DFT results

Q: What does r2SCAN meta-GGA give for sodium perchlorate (NaClO4) in I41/a?
A: The magnetic moment is 0.00 μB/atom.

Task: estimate the r2SCAN+rVV10 result for Pb4CuO5 in P4.
Answer: magnetic moment 0.00 μB/atom

Q: What does r2SCAN+U give for CaMnCr2O6 in Amm2?
A: The magnetic moment is 0.00 μB/atom.

Q: What does r2SCAN meta-GGA give for EuZnGe in P63/mmc?
A: The magnetic moment is 2.34 μB/atom.
When it is measured, the saturation moment per atom is 2.333 μB (hexagonal ZrBeSi-type, single crystal, in a saturating field, 1.8 K, SQUID magnetometry).